We ran r²SCAN+rVV10 on Sn2SeS3 in Cm and found that its mean Sn on-site force constant is 174 N/m, its mean Se on-site force constant is 121 N/m and its mean S on-site force constant is 119 N/m.

When AuSnF6 in P-1 is calculated with r²SCAN+rVV10 (remark: without LO-TO splitting), the ω$_{max}$(Γ) is 616 cm⁻¹.

We ran r²SCAN on CuCdGaS$_{3}$ in Cm (at 300 K) and found that its median heat-carrier MFP is 120 nm, its median heat-carrier speed is 2.4 km/s and its median relaxation time of heat-carrying phonons is 46 ps.

We ran r²SCAN on BaGeTeO$_{6}$ in P-6c2 and found that its rms displacement of O along c at 298 K is 0.093 Å and its r.m.s. amplitude of thermal vibration of O transverse to the c-axis at T = 298 K is 0.085 Å.

We ran r²SCAN+SOC on p-type conduction in Ba$_{2}$CaPd$_{3}$O$_{6}$ in Fmmm and found that its maximum power factor per unit relaxation time (PF/τ) at 300 K is 9.5 ×10¹⁰ W/(m K² s), its maximum power factor per unit relaxation time (PF/τ) at 600 K is 7.9 ×10¹⁰ W/(m K² s) and its maximum power factor per unit relaxation time (PF/τ) at 900 K is 6.8 ×10¹⁰ W/(m K² s).

We ran r²SCAN+rVV10 and r²SCAN on MgCdTe$_{2}$ in Pm and found that its Fröhlich polaron constant α of conduction electrons is 0.455, its stabilisation energy of the electron polaron is 11 meV, its electron polaron effective mass is 0.16 mₑ, its Fröhlich polaron coupling constant for holes is 0.895, its hole polaron binding energy is 22 meV and its average energy of the polar longitudinal-optic modes is 24 meV.

When AgAsS in Pnma is calculated with r²SCAN+SOC (remark: The undoped crystal's own electrons and holes change the coefficient by 10 μV/K or more up to 10¹⁸ per cm³ at 300 K, up to 10¹⁹ at 600 K and up to 10²⁰ at 900 K, and the second set's often at heavier doping and lower temperature too. Those values, of which some even have their sign reversed, hang on the gap, and on giving electrons and holes the same relaxation time. r2SCAN usually makes a gap too narrow. HSE06 gives these bands a gap of 0.60 eV), the Seebeck coefficient at zero doping and T = 300 K is -27 μV K⁻¹, the Seebeck coefficient at zero doping and T = 600 K is -62 μV K⁻¹ and the Seebeck coefficient at zero doping and T = 900 K is -72 μV K⁻¹.

We ran HSE06+SOC on conduction electrons in Ba$_{2}$GeS$_{4}$ in Pnma and found that its absolute Seebeck coefficient S(T = 600 K) at doping level N = 1e+18 cm⁻³ is -580 μV K⁻¹, its absolute Seebeck coefficient S(T = 600 K) at doping level N = 1e+19 cm⁻³ is -383 μV K⁻¹, its absolute Seebeck coefficient S(T = 600 K) at doping level N = 1e+20 cm⁻³ is -198 μV K⁻¹ and its absolute Seebeck coefficient S(T = 600 K) at doping level N = 1e+21 cm⁻³ is -62 μV K⁻¹.

We ran r²SCAN on IrPTe in P21/c (at 300 K) and found that its κ$_{L}$ is 39 W/(m·K), its lattice thermal conductivity without isotope scattering is 43 W/(m·K), its κ$_{lat}$ (grain size 100 nm) is 16 W/(m·K), its phonon thermal diffusivity is 20 mm²/s, its volumetric heat capacity at constant volume is 1.92 MJ/(m³ K) and its heat-capacity-weighted phonon–phonon linewidth in per cent of frequency is 0.19.

We ran r²SCAN on RbY3F10 in Fm-3m and found that its 1D u$_{rms}$(Rb) at 0 K is 0.049 Å, its 1D u$_{rms}$(Y) at 0 K is 0.035 Å and its 1D u$_{rms}$(F) at 0 K is 0.062 Å.

We ran r²SCAN on Fe$_{7}$Ir in Im-3m (remark: without LO-TO splitting) and found that its ω$_{max}$(Γ) is 310 cm⁻¹.

When LiSrPO$_{4}$ in P6$_{1}$ is calculated with r²SCAN, the Fröhlich polaron constant α of conduction electrons is 3.20, the stabilisation energy of the electron polaron is 178 meV, the electron polaron effective mass is 1.1 mₑ and the average energy of the polar longitudinal-optic modes is 53 meV.

When NaNi(SO4)F in C2/c is calculated with r²SCAN+U and HSE06, the electronic contribution to the dielectric constant is 2.55, the n is 1.60, the Δn is 0.040, the R (below E$_{g}$) is 0.053, the electronic polarisability is 7.36 Å³ per formula unit and the ω$_{LO}$,max is 1198 cm⁻¹.

We ran r²SCAN+rVV10 and HSE06 on half-Heusler CePdBi and found that its maximum thickness-shear-mode (TSM) coupling coefficient k² is 0.4 %, its maximum effective transverse piezoelectric coefficient e$_{31}$,f is 0.20 C m⁻² and its energy-harvesting figure of merit FOM_max is 0.24 GPa.

We ran r²SCAN+SOC on p-type conduction in Pb$_{2}$O$_{3}$ in P2$_{1}$/c (remark: The undoped crystal's own electrons and holes change the coefficient by 10 μV/K or more up to 10¹⁸ per cm³ at 900 K, and the second set's often at heavier doping and lower temperature too. Those values hang on the gap, and on giving electrons and holes the same relaxation time. r2SCAN usually makes a gap too narrow. HSE06 gives these bands a gap of 1.97 eV) and found that its absolute Seebeck coefficient S(T = 900 K) at doping level N = 1e+18 cm⁻³ is 733 μV K⁻¹, its absolute Seebeck coefficient S(T = 900 K) at doping level N = 1e+19 cm⁻³ is 585 μV K⁻¹, its absolute Seebeck coefficient S(T = 900 K) at doping level N = 1e+20 cm⁻³ is 388 μV K⁻¹ and its absolute Seebeck coefficient S(T = 900 K) at doping level N = 1e+21 cm⁻³ is 193 μV K⁻¹.

When TbH$_{2}$Br in R-3m (at 300 K) is calculated with r²SCAN+rVV10, the κ$_{L}$ is 8.9 W/(m·K), the lattice thermal conductivity without isotope scattering is 9.0 W/(m·K), the κ$_{lat}$ (grain size 100 nm) is 6.1 W/(m·K), the phonon thermal diffusivity is 5.6 mm²/s, the volumetric heat capacity at constant volume is 1.58 MJ/(m³ K) and the heat-capacity-weighted phonon–phonon linewidth in per cent of frequency is 1.4.

We ran r²SCAN on CaMgZnF$_{6}$ in P-31c (at 300 K) and found that its median heat-carrier MFP is 25 nm, its median heat-carrier speed is 2.9 km/s and its median relaxation time of heat-carrying phonons is 7.6 ps.

We ran r²SCAN on BaZnGa6 in P4/mmm and found that its phonon energy ħω below which 50% of the resistivity ρ(77 K) arises is 8.7 meV.

We ran r²SCAN on MgSi(BO3)2 in R-3 (at 600 K) and found that its κ$_{ph}$ ∥ a is 14 W/(m·K), its b-axis lattice thermal conductivity is 14 W/(m·K) and its lattice thermal conductivity along the c axis is 7.5 W/(m·K).

We ran r²SCAN+rVV10 on rhombohedral YOCl and found that its rms displacement of Y along c at 298 K is 0.092 Å, its r.m.s. amplitude of thermal vibration of Y transverse to the c-axis at T = 298 K is 0.072 Å, its rms displacement of O along c at 298 K is 0.098 Å, its r.m.s. amplitude of thermal vibration of O transverse to the c-axis at T = 298 K is 0.081 Å, its rms displacement of Cl along c at 298 K is 0.098 Å and its r.m.s. amplitude of thermal vibration of Cl transverse to the c-axis at T = 298 K is 0.103 Å.

When alpha-MnF$_{4}$ (at 600 K) is calculated with r²SCAN+U, the κ$_{ph}$ ∥ a is 1.9 W/(m·K), the b-axis lattice thermal conductivity is 1.9 W/(m·K) and the lattice thermal conductivity along the c axis is 0.63 W/(m·K).

When SrGeV$_{2}$O$_{8}$ in C2/c (at 600 K) is calculated with r²SCAN, the frequency at 50% cumulative lattice thermal conductivity is 56 cm⁻¹ and the frequency at 90% cumulative lattice thermal conductivity is 397 cm⁻¹.

When hexagonal Na$_{3}$P in P6$_{3}$/mmc is calculated with r²SCAN, the volume per atom is 23 A^3/atom. Experiment gives it a volume of 23.32 Å³/atom (165 K, diffraction).

We ran r²SCAN on CaScS$_{2}$F in P4/nmm (at 300 K) and found that its intragranular κ$_{lat}$ along the a axis (grain size 100 nm) is 6.6 W/(m·K), its lattice thermal conductivity along the b axis within a single 100 nm grain is 6.6 W/(m·K) and its phonon thermal conductivity in the c direction inside one 100 nm grain is 2.4 W/(m·K).